According to r2SCAN, GdGaAl$_2$O$_6$ (space group Cm, No. 8) has a maximum local spin moment of 6.755 μ_B.
At the r2SCAN level, KCr$_3$TaO$_9$ (space group Pmn2$_1$, No. 31) shows a maximum local spin moment of 2.350 μ_B.
At the PBE level, K$_2$NaMnF$_6$ (space group I4/mmm, No. 139) (-1.2% biaxial strain in the (001) plane) shows a maximum local spin moment of 3.598 μ_B, a ΔE vs. the undeformed cell of 1.594 meV/atom and a ⟨σ$_∥$⟩ (tension positive) of -1.159 GPa.
At the PBE level, Gd$_2$CuO$_4$ (space group I4/mmm, No. 139) (-3% biaxial strain in the (001) plane) shows a maximum local spin moment of 6.764 μ_B, a ΔE vs. the undeformed cell of 31.60 meV/atom and a ⟨σ$_∥$⟩ (tension positive) of -13.15 GPa.
According to PBE0, ScBi$_2$FeO$_6$ (space group R3, No. 146) (+3% biaxial strain in the (0001) plane, other dimensions held) has a maximum local spin moment of 4.200 μ_B.
According to PBE+U, Gd$_2$Pt$_6$Al$_2$P (space group Amm2, No. 38) has a maximum local spin moment of 6.900 μ_B.
According to PBE+U, Gd4Ti3O12 (space group R-3) has a maximum local spin moment of 6.840 μ_B.
At the r2SCAN level, KNdTe$_2$ (space group R$\bar{3}$m, No. 166) shows a maximum local spin moment of 2.748 μ_B.
According to revPBE+U, MnS (space group R$\bar{3}$m, No. 166) (+0.8% uniaxial strain along [0001]) has a maximum local spin moment of 4.517 μ_B. Experimentally, unstrained MnS (α, Fm-3m) has an ordered moment of 5 μB (for Mn, 4.2 K).
According to r2SCAN, rutile-type CoF$_2$ (-2.4% biaxial strain in the (001) plane) has a maximum local spin moment of 2.739 μ_B, a ΔE vs. the undeformed cell of 7.503 meV/atom and a ⟨σ$_∥$⟩ (tension positive) of -4.031 GPa. As measured, unstrained CoF2 (rutile, P42/mnm) has an ordered moment of 2.57 μB (powder, for Co, neutron diffraction).
According to r2SCAN, MnO$_2$ (space group Pnnm, No. 58) has a maximum local spin moment of 2.680 μ_B. In the lab, MnO2 (P42/mnm) shows an ordered moment of 2.34 μB (for Mn).
According to PBE+U, Eu$_{12}$Co$_6$Pb (space group Im$\bar{3}$, No. 204) has a maximum local spin moment of 6.840 μ_B.
According to PBE+U, Ag$_2$Mn$_2$B$_2$O$_7$ (space group P$\bar{3}$1c, No. 163) has a maximum local spin moment of 4.200 μ_B.
According to PBE, rhombohedral BiFeO$_3$ has a maximum local spin moment of 3.483 μ_B. As measured, it has an ordered moment of 3.8 μB (for Fe, approximate).
At the PBE+U level, YCoTeO$_6$ (space group P$\bar{3}$1c, No. 163) shows a maximum local spin moment of 0.000 μ_B.
According to vdW-DF-C09, K$_6$MnO$_4$ (space group P6$_3$mc, No. 186) (spins ferromagnetic) has a maximum local spin moment of 4.040 μ_B.
At the r2SCAN level, Sr$_5$V$_2$CrO$_{10}$ (space group Cm, No. 8) shows a maximum local spin moment of 2.790 μ_B.
At the PW91 level, BaNi$_2$Sb$_2$O$_8$ (space group R3, No. 146) shows a maximum local spin moment of 1.485 μ_B.
According to revTPSS, TiNbO$_4$ (space group P2$_1$/c, No. 14) has a maximum local spin moment of 0.440 μ_B.
At the PBE+U level, Li$_2$MgFeF$_7$ (space group Ima2, No. 46) shows a maximum local spin moment of 4.440 μ_B.
According to LDA, MnSbSe$_2$I (space group C2/m, No. 12) (spins ferromagnetic) has a maximum local spin moment of 4.424 μ_B.
According to PBE, Cr$_2$AlO$_4$ (space group I4$_1$/amd, No. 141) has a maximum local spin moment of 2.662 μ_B.
At the r2SCAN level, AgAu$_2$VO$_4$ (space group C2/c, No. 15) shows a maximum local spin moment of 0.000 μ_B.
At the PBE level, spinel FeCr2S4 (space group Fd-3m) (remark: not the ground state) shows a maximum local spin moment of 3.155 μ_B. Measurements on it find an ordered moment of 3.69 μB (for Fe, 4 K, neutron powder diffraction).